DFT results

Fe1 Mn1 O8 P2 (space group Pmn21) by r2SCAN+U -> mean Bader charge (Mn) 1.94 e, mean Bader charge (Fe) 2.03 e, mean Bader charge (P) 3.88 e, mean Bader charge (O) -1.47 e
Rb3MnCl5 (space group I4/mcm) by r2SCAN+U+rVV10 -> volume 29.9 Å³/atom
BaSrPdSi (space group R3m) by HSE06 hybrid DFT -> calculated band gap 0.00 eV
Sc2CuAg (space group P4/mmm) by r2SCAN meta-GGA (remark: metallic, and in good metals electrons carry most of the heat) -> bulk over shear modulus 2.40, longitudinal sound speed 4.95 km/s, transverse sound speed 2.56 km/s, mean sound speed 2.87 km/s, Debye temperature 323 K, minimum lattice thermal conductivity 0.80 W/(m K)
C2 Ta2 V1 (space group R-3m) by r2SCAN meta-GGA -> electrons per atom (filled shells, Ta 5d) 3.8, band centre from the Fermi level (filled shells, Ta 5d) -3.56 eV, electrons per atom (filled shells, V 3d) 3.8, band centre from the Fermi level (filled shells, V 3d) -3.60 eV, electrons per atom (filled shells, C 2p) 3.3, band centre from the Fermi level (filled shells, C 2p) -4.99 eV
Li2 Sb1 Se3 (space group C2/m) by r2SCAN meta-GGA -> mean interband ε2 from 800 to 2500 nm 4.8
Ag1 Au1 Mg4 Pt2 (space group R-3m) by r2SCAN meta-GGA -> elastic constant (C11) 177 GPa, elastic constant (C12) 79.4 GPa, elastic constant (C13) 61.2 GPa, elastic constant (C33) 195 GPa, elastic constant (C44) 29.7 GPa, elastic constant (C14) -25.5 GPa
EuB2S4 (space group P21/c) by r2SCAN meta-GGA -> volume 18.6 Å³/atom [lab value: volume 18.42 Å³/atom (diffraction)]